Calculated properties

| Compound | Symmetry | Case | lab value | Theory | Remark | Result |
|---|---|---|---|---|---|---|
| ordered In₀.₇₅Ga₀.₂₅Se | - | sheet, uniaxially strained in-plane by +4.8%, normal to a shortest lattice vector | - | PBE | doubtful | hole eff. mass (directional harmonic avg.) 2.188 m_0 |
| MgSnO₂ | #74 | -1.2% strain applied along the [010] axis | - | PBE+D3(BJ) | doubtful | hole eff. mass (directional harmonic avg.) 0.490 m_0 |
| Al3As2Sb | P3m1 | +1% biaxial strain in the (0001) plane | - | r2SCAN | - | hole eff. mass (directional harmonic avg.) 0.300 m_0; strain energy per atom 2.344 meV atom⁻¹; average in-plane stress (tensile positive) 1.486 GPa |
| ordered Si₀.₅Ge₂.₅N₄ | #82 | - | - | PBEsol | doubtful | hole eff. mass (directional harmonic avg.) 1.415 m_0 |
| ordered Ba₀.₇₅Sr₀.₂₅Zr₀.₅Hf₀.₅O₃ | #107 | - | - | r2SCAN | doubtful | hole eff. mass (directional harmonic avg.) 1.283 m_0 |
| LaY₂ScO₆ | #156 | - | - | PBE | doubtful | hole eff. mass (directional harmonic avg.) 1.547 m_0 |
| AlB₃N₄ | #12 | +0.5% equibiaxial strain in (001) | - | r2SCAN+rVV10 | - | hole eff. mass (directional harmonic avg.) 1.287 m_0; strain energy per atom 0.910 meV atom⁻¹; average in-plane stress (tensile positive) 3.283 GPa |
| B₂NP | #187 | - | - | PBE+D3(BJ) | - | hole eff. mass (directional harmonic avg.) 0.105 m_0 |
| BeHgZn₂S₄ | #156 | - | - | PBE | - | hole eff. mass (directional harmonic avg.) 0.575 m_0; Voigt–Reuss–Hill shear modulus 29.01 GPa; Young's modulus (Voigt–Reuss–Hill average) 75.90 GPa; elastic tensor component C11 97.02 GPa; elastic tensor component C12 46.67 GPa |
| TlSbI₄ | #65 | - | - | PBEsol | - | hole eff. mass (directional harmonic avg.) 0.332 m_0 |
| Al2O3 | R-3 | -3% biaxial strain in the (0001) plane | - | PBE | doubtful | hole eff. mass (directional harmonic avg.) 1.296 m_0 |
| MgGeO₂ | #99 | external pressure of 1 GPa | - | rev-vdW-DF2 | - | hole eff. mass (directional harmonic avg.) 1.241 m_0 |
| Ca₃BiPO₈ | #160 | - | - | PBEsol | doubtful | hole eff. mass (directional harmonic avg.) 3.259 m_0 |
| Cu2InGaO4 | P-3m1 | - | - | r2SCAN | doubtful | hole eff. mass (directional harmonic avg.) 3.083 m_0 |
| ZrSn₂S₃Se₃ | - | sheet, cell parameters taken from TiSn₂S₃Se₃ | - | PBEsol | doubtful: the gap is so narrow that the bands may be inverted | hole eff. mass (directional harmonic avg.) 0.187 m_0 |
| ordered W₀.₅Mo₀.₅O₃ | #4 | - | - | rSCAN | doubtful | hole eff. mass (directional harmonic avg.) 1.665 m_0 |
| CaMg2Bi2 | P-3m1 | - | hole mass = 0.46 m_e (single crystal, density-of-states mass from room-temperature Seebeck and Hall data) | r2SCAN+D3(BJ) | - | hole eff. mass (directional harmonic avg.) 0.154 m_0 |
| ordered LiGa₀.₅Al₀.₅O₂ | #12 | +2% equibiaxial strain in (001) | - | GLLB-SC | doubtful | hole eff. mass (directional harmonic avg.) 1.728 m_0 |
| ordered Na₀.₅Li₀.₅Ta₀.₅Nb₀.₅O₃ | #5 | -1% strain applied along the [001] axis | - | PBE | - | hole eff. mass (directional harmonic avg.) 1.944 m_0; strain energy per atom 0.553 meV atom⁻¹; applied uniaxial stress (σ > 0 for tension) -0.980 GPa |
| PbZnSSe | #156 | -1.5% strain applied along the [11̄00] axis | - | PBE+D3(BJ) | doubtful: the gap is so narrow that the bands may be inverted | hole eff. mass (directional harmonic avg.) 0.327 m_0 |
| Cs₂AgSbCl₆ double perovskite | - | +1% equibiaxial strain in (110) | - | PBEsol | - | hole eff. mass (directional harmonic avg.) 0.365 m_0; strain energy per atom 0.675 meV atom⁻¹; average in-plane stress (tensile positive) 0.408 GPa |
| RbCaI3 | Pnma | - | - | RPBE | doubtful | hole eff. mass (directional harmonic avg.) 0.781 m_0 |
| Te2V2O9 | Fdd2 | +1.5% biaxial strain in the (001) plane | - | r2SCAN | doubtful | hole eff. mass (directional harmonic avg.) 2.679 m_0 |
| tetragonal gamma-LiAlO₂ | - | - | - | LDA | - | hole eff. mass (directional harmonic avg.) 2.502 m_0 |